r2SCAN run on Cs2GaH4I [I-42m] finished: ΔHf = -0.62 eV atom⁻¹
r2SCAN run on Fe4 H1 [I4̄2m] finished: largest atomic magnetic moment = 2.36 μB, magnetisation μ0M = 2.42 T, magnitude of the spin polarization at the Fermi level = 43 %, ferromagnetic stabilization energy relative to the lowest competing magnetic order = 265 meV per magnetic atom
r2SCAN run on Nb6Co7As7 [R3] finished: magnetic moment = 0.00 Bohr magnetons per atom
r2SCAN run on GdYbTh2Si8 [P6/mmm] finished: incompressibility = 95 GPa
HSE06 run on Br1 Ca1 I2 Tl1 [Cmcm] finished: calculated band gap Eg = 4.27 eV
r2SCAN run on Cl1 F4 Hg1 Rb3 [P4/mmm] finished: D_calc = 4.37 g/cm^3, crystal binding energy relative to isolated atoms = 3.17 eV atom⁻¹
r2SCAN run on Fe1 Mn2 Se4 [I4̄2m] finished: D_calc = 4.66 g/cm^3, decomposition energy ΔEd (compound minus competing phases) = 107 meV atom⁻¹, crystal binding energy relative to isolated atoms = 3.63 eV atom⁻¹, density of states at the Fermi energy = 0.35 per eV per atom
r2SCAN run on LiMgIrSb [F-43m] finished: magnetic moment = 0.00 Bohr magnetons per atom
r²SCAN+rVV10 run on ordered Cs₀.₅Rb₁.₅S [Pmc2₁] finished: V/N = 35.2 A^3/atom
PBE run on F2 Fe2 O3 Rb2 [R32] finished: largest atomic magnetic moment = 3.23 μB, magnetisation μ0M = 0.00 T, ferromagnetic stabilization energy relative to the lowest competing magnetic order = -590 meV per magnetic atom
r2SCAN run on Co3 Ni2 Pt1 [P6̄2m] finished: V/N = 11.5 A^3/atom
PBE run on InBr [Fm-3m] finished: V/N = 37.6 A^3/atom; vs measured: InBr (Cmcm): volume = 32.67 Å³/atom (diffraction)